Simulation summary

1. SiTeO4 (Cmmm), at 10 GPa: PET-OMAD-S+D3(BJ) (machine-learned potential) V/N 10 Å³ per atom
2. tetragonal Sr2NbTiO6 (P4/mmm): PET-MAD-S 1.6 (machine-learned potential) V/N 13 Å³ per atom
3. rhombohedral NbMn (R-3m): DFT (PBEsol) V/N 14 Å³ per atom
4. monoclinic Pd2Ni2GeSi3 (Pm), -0.5% biaxial strain in the (001) plane: DFT (PBEsol) V/N 13 Å³ per atom
5. ScYO3 (R3c): r2SCAN meta-GGA V/N 13 Å³ per atom
6. rhombohedral TlInSe3 (R3m): PBE+D3(BJ) V/N 25 Å³ per atom
7. tetragonal TiMoN (I-4m2), -0.8% biaxial strain in the (001) plane: DFT (PBE) V/N 12 Å³ per atom
8. cubic TlHgCl3 (Pm-3m): r2SCAN meta-GGA V/N 29 Å³ per atom
9. monoclinic Ag3CuPd2Sn2 (Pm): r2SCAN meta-GGA V/N 17 Å³ per atom
10. Cd3GaN (Pm-3m): PET-OMat-S (machine-learned potential) V/N 20 Å³ per atom
11. Cu2Cd2N (P4/mmm), at 1.5 GPa: AM05 V/N 15 Å³ per atom
12. monoclinic ordered Sn0.125Si0.375Ge0.5 (Cm): DFT (PBEsol) V/N 23 Å³ per atom
13. tetragonal YMnSi (P4/nmm): MACE-MPA-0 (machine-learned potential) V/N 19 Å³ per atom
14. hexagonal MoAl5 (P6322): r2SCAN meta-GGA V/N 15 Å³ per atom; vs measured: volume 15.43 Å³/atom (diffraction)
15. cubic InAlO3 (Pm-3m), at 9 GPa: PBE+D3(BJ) V/N 10 Å³ per atom
16. monoclinic ordered Sc0.625Al0.375N (P2/m): DFT (PBE) V/N 10 Å³ per atom